| compound | symmetry | method | result | expt. |
|---|---|---|---|---|
| Pt8Al21 | I41/a | r²SCAN | density of states within about 0.4 eV of the Fermi level 0.191 states/eV per atom | - |
| alpha-PbO2-type SnO2 | Pbcn | r²SCAN+D3(BJ) | theoretical widest gap near the Fermi level 2.155 eV; theoretical gap between filled and empty levels 2.155 eV | SnO2 (Pbcn): band gap 3.74 eV (film, optical transmission) |
| Co2Pt3Cu7 | Cmmm | HSE06 | net moment 0.49 μB/atom | - |
| ZnSiSbAs | I212121 | LDA | hole mass (harmonic mean over directions) 0.093 m_e | - |